DFT results

Q: What does PBEsol give for Al$_3$PAsSb (C222, No. 21)?
A: The electron band mass is 0.20 m_e.

Q: What does r2SCAN give for Ti$_4$MoV$_3$C$_4$ (R3m, No. 160)?
A: The atomic volume is 12.2 A^3/atom.

Task: estimate the r2SCAN result for Ti2W (I4/mmm) (-1.5% biaxial strain in the (001) plane).
Answer: min. optical phonon freq. at Γ (imag. as negative) 176.1 cm^-1

Q: What does r2SCAN give for ordered Sc$_{0.25}$Ga$_{0.5}$Al$_{0.25}$N (P-42m, No. 111)?
A: The m$_h$* (harmonic average over directions) is 1.598 m_e.

Q: What does PBEsol give for In3GaS3Se3 (R3) (-3% biaxial strain in the (0001) plane)?
A: The E$_{strained}$ − E$_{unstrained}$ is 18.92 meV per atom and the mean biaxial stress (tension positive) is -4.579 GPa.

Task: estimate the r²SCAN+D3(BJ)+SOC result for Cu$_2$CdSnSe$_3$S (Cm, No. 8).
Answer: atomic volume 23.2 A^3/atom

Q: What does rev-vdW-DF2 give for cubic inverse perovskite Sr$_3$GeO (remark: without LO-TO splitting)?
A: The highest optical phonon frequency at Γ is 285 cm^-1.

Task: estimate the r2SCAN result for ordered MnCd$_{0.5}$Zn$_{0.5}$O$_2$ (I-42m, No. 121) (using the Mg$_2$CdZnO$_4$ cell parameters) (remark: without LO-TO splitting).
Answer: highest optical phonon frequency at Γ 553 cm^-1

Q: What does r2SCAN give for ordered BeGe$_{0.5}$Si$_{0.5}$As$_2$ (I-4, No. 82)?
A: The atomic volume is 19.3 A^3/atom.

Task: estimate the r2SCAN result for Al$_3$AsSb$_2$ (Imm2, No. 44) (P = 4.5 GPa).
Answer: atomic volume 25.5 A^3/atom

Task: estimate the PET-OMat-S (machine-learned potential) result for LaCu$_4$In (F-43m, No. 216) (-1% (001) biaxial strain).
Answer: atomic volume 16.8 A^3/atom

Task: estimate the vdW-DF2 result for magnesium silicide (Mg$_2$Si) (P4/nmm, No. 129).
Answer: atomic volume 21.2 A^3/atom
Experimentally, Mg2Si (Fm-3m) has a volume of 21.34 Å³/atom (diffraction).